{"compound": "Fe₃Pd₃Ni₂", "space_group": "Pmmm, orthorhombic", "method": "DFT-PBEsol", "a-axis length [Å]": 3.608, "unit-cell edge length b [Å]": 3.707, "cell length c [Å]": 7.468, "theoretical density [g cm⁻³]": 10.04, "mean NN distance [Å]": 2.558}
{"compound": "TaTi₂", "space_group": "Fd3̄m, cubic", "method": "hybrid DFT (HSE06)", "N(E) within ~0.2 eV of E_F [states/eV per atom]": 0.835, "spin polarization P close to the Fermi level [%]": -63.89, "largest on-site spin moment [Bohr magnetons]": 0.877}
{"compound": "MoTlOCl₄", "space_group": "C2, monoclinic", "method": "rev-vdW-DF2", "largest on-site spin moment [Bohr magnetons]": 0.769}
{"compound": "Lu₂Pt₅Si₂", "space_group": "P4/mmm, tetragonal", "method": "DFT (r2SCAN)", "E_f [eV per atom]": -1.16}
{"compound": "PbCdSn2TeSe3", "space_group": "Pmmm", "method": "DFT-PBEsol", "remark": "doubtful", "N(E) within ~0.4 eV of E_F [states/eV per atom]": 0.117}
{"compound": "TiGeO4", "space_group": "C2/m", "method": "DFT-PBEsol", "cell volume per atom [A^3/atom]": 11.0}
{"compound": "SiSe₂", "space_group": "Ibam, orthorhombic", "method": "rev-vdW-DF2", "remark": "doubtful: it relaxed to a cell whose proportions differ from the given one's by over 8%", "cell volume per atom [A^3/atom]": 27.7, "observed": "volume 28.25 Å³/atom (diffraction)"}
{"compound": "Ag₂Cu₂AlInGa₂Se₄Te₄", "space_group": "C2, monoclinic", "system": "under biaxial strain of +1% in the (100) plane", "method": "hybrid DFT (HSE06)", "calculated band gap [eV]": 1.18}
{"compound": "Mn₃Ni", "space_group": "I4/mmm, tetragonal", "method": "PBEsol+SOC", "magnetization M [μB per atom]": 0.31}
{"compound": "BaPbAl4S8", "space_group": "P422", "system": "+1.5% biaxial strain in the (100) plane", "method": "DFT (r2SCAN)", "E(ε) − E(0) [meV/atom]": 2.998, "average in-plane stress (tensile positive) [GPa]": 1.334}
{"compound": "CoAgAl", "space_group": "P3m1, trigonal", "method": "DFT (r2SCAN)", "cell volume per atom [A^3/atom]": 14.5}
{"compound": "Ga₄Al₂P₃As₃", "space_group": "Pm, monoclinic", "method": "GFN1-xTB (tight binding)", "Θ_D (elastic) [K]": 334.9}
{"compound": "BaMoF₆", "space_group": "R3̄, rhombohedral", "method": "PBEsol+SOC", "largest on-site spin moment [Bohr magnetons]": 1.670, "maximum absolute site-resolved orbital moment m_orb [Bohr magnetons]": 0.327}
{"compound": "Al₅Sb₃Te₃", "space_group": "Pmm2, orthorhombic", "system": "under biaxial strain of +1% in the (001) plane", "method": "DFT-PBEsol", "cell volume per atom [A^3/atom]": 30.6}
{"compound": "Ba₂CaS₃", "space_group": "P3̄m1, trigonal", "method": "DFT (r2SCAN)", "theoretical density [g cm⁻³]": 3.842, "mean NN distance [Å]": 3.062, "a-axis length [Å]": 4.364, "cell length c [Å]": 10.77, "mean distance between the calcium site and the 6 closest atoms [Å]": 2.957}
{"compound": "AgIn₅", "space_group": "I4/mcm, tetragonal", "system": "pressure: 2 GPa", "method": "DFT (r2SCAN)", "N(E) within ~0.4 eV of E_F [states/eV per atom]": 0.336}
{"compound": "FeB-type TiB", "system": "under biaxial strain of +2.4% in the (010) plane", "method": "rVV10", "cell volume per atom [A^3/atom]": 11.1, "observed": "unstrained TiB (Pnma): volume 10.67 Å³/atom (diffraction)"}
{"compound": "Pt₂In", "space_group": "P6₃/mmc, hexagonal", "system": "pressure: 5 GPa", "method": "DFT-PBEsol", "N(E) within ~0.2 eV of E_F [states/eV per atom]": 0.294}
{"compound": "GaBSi₄As₂", "space_group": "I4̄, tetragonal", "system": "lattice fixed to that of GaBSi₄P₂", "method": "hybrid DFT (HSE06)", "calculated E_g (direct) [eV]": 0.520}
{"compound": "CsNaMg₂P₂", "space_group": "P4mm, tetragonal", "method": "MACE-MPA-0 (machine-learned potential)", "E_f [eV per atom]": -0.57}
{"compound": "Ba₄Hf₃O₁₀", "space_group": "I4/mmm, tetragonal", "method": "mBJ", "remark": "doubtful", "directionally averaged hole effective mass (harmonic mean) [m_e]": 1.716}
{"compound": "AuCuBi₂O₂S₂", "space_group": "P4̄m2, tetragonal", "system": "lattice fixed to that of AgCuBi₂O₂S₂", "method": "GW (G0W0 from r²SCAN)", "E_onset (α = 10 μm⁻¹) [eV]": 1.794, "R at 589 nm [%]": 35.28, "n(589 nm)": 3.748, "extinction coefficient k at 589 nm": 0.787, "n(193 nm)": 2.313, "extinction coefficient k at 193 nm": 2.154}
{"compound": "Y₂BiS", "space_group": "Fd3̄m, cubic", "method": "DFT-PBEsol", "cell volume per atom [A^3/atom]": 25.0}
{"compound": "Hf₂Sn₃S₄Se₆", "space_group": "P3m1, trigonal", "system": "under biaxial strain of -1.5% in the (0001) plane", "method": "r²SCAN+D3(BJ)", "a-axis length [Å]": 3.679, "cell length c [Å]": 30.79, "theoretical density [g cm⁻³]": 6.053, "mean NN distance [Å]": 2.617, "smallest first-neighbour distance of hafnium [Å]": 2.547, "d_max from Hf to its first coordination shell [Å]": 2.648}